We ran DFT (PBEsol) on ZrLi8O6 (R-3, #148) and found that its lattice parameter along the a axis is 5.458 Å, its lattice constant c is 15.42 Å, its calculated density is 3.040 g/cm³ and its mean NN distance is 1.929 Å. Experimentally, it has a density of 2.99 g/cm³. When Zn5CdMg2Se8 (R3m, #160) is calculated with PET-OMat-S (machine-learned potential) (remark: without LO-TO splitting), the top zone-centre optical mode is 312 cm⁻¹. We ran DFT (PBEsol) on disodium metasilicate (Cmc21, #36) (remark: without LO-TO splitting) and found that its top zone-centre optical mode is 998 cm⁻¹. We ran DFT (PBE) on 10H-zinc(II) sulfide (at 4.5 gigapascals) and found that its hole conductivity effective mass (directional harmonic mean) is 0.409 m0. When ZnS (wurtzite, P63mc) at ambient pressure is measured, the hole mass is 0.6 m_e. We ran PET-MAD-S 1.6 (machine-learned potential) on HgCu2SiSe4 (I-4, #82) and found that its G_VRH is 22.91 GPa, its Hill Young's modulus E_H is 61.23 GPa, its elastic stiffness c11 is 81.42 GPa, its elastic stiffness c12 is 51.52 GPa, its elastic stiffness c13 is 53.33 GPa and its elastic stiffness c33 is 81.00 GPa. When GeSc2Se2Te2 (Imm2, #44) is calculated with DFT (PBEsol) (remark: doubtful: the result may have an error that comes from the set-up or the analysis), the mean first-shell distance ⟨R⟩ for the Sc site is 2.782 Å. When Sn2Fe3Mn3N2 (P-4m2, #115) (under biaxial strain of +1.6% in the (100) plane) is calculated with DFT (PBE), the volume is 12.2 Å3/atom. When PdCoNi2 (F-43m) is calculated with DFT (PBE), the E_form is 0.15 eV/atom. We ran r²SCAN+rVV10 on AgCuAl2 (P-6m2) and found that its N(E) within ~0.2 eV of E_F is 0.218 states/eV per atom. When Ga4AlAs5 (I-4, #82) is calculated with HSE06@PBE, the calculated bandgap is 1.53 eV. Experimentally, Al0.2Ga0.8As (alloy, F-43m) has a band gap of 1.7 eV (film, host layers of quantum well solar cell). When GdLaB12 (Fm-3m, #225) (-1% strain applied along the [110] axis) is calculated with DFT (PBEsol), the magnetic moment per atom is 0.48 Bohr magnetons per atom. We ran HSE06@PBE on lithium niobite (LiNbO2) (under biaxial strain of +0.5% in the (11-20) plane) and found that its calculated bandgap is 2.37 eV. When SnSi4CGe4 (R3m) is calculated with DFT (r2SCAN), the E_form is 0.30 eV/atom. We ran DFT (r2SCAN) on ZrNbCN (P4/mmm) (+3.6% biaxial strain in the (001) plane, other dimensions held) and found that its N(E) within ~0.2 eV of E_F is 0.371 states/eV per atom and its avg. Fermi velocity v_F is 7.822 10⁵ m/s. We ran PET-OMat-S (machine-learned potential) on Ti6SeS5 (P-6m2, #187) and found that its elastic stiffness c44 is 150.5 GPa, its Hill-averaged Poisson ratio is 0.208, its aggregate compressional wave velocity V_P is 7.394 km/s, its transverse sound velocity v_t of the polycrystalline aggregate is 4.491 km/s and its θ_D from the mean sound velocity is 596.8 K. We ran BLYP on Ba3MgNb2O9 (P-3m1) (remark: without LO-TO splitting) and found that its top zone-centre optical mode is 737 cm⁻¹. Measurements on it find a highest zone-centre phonon of 789 cm⁻¹ (Raman spectroscopy).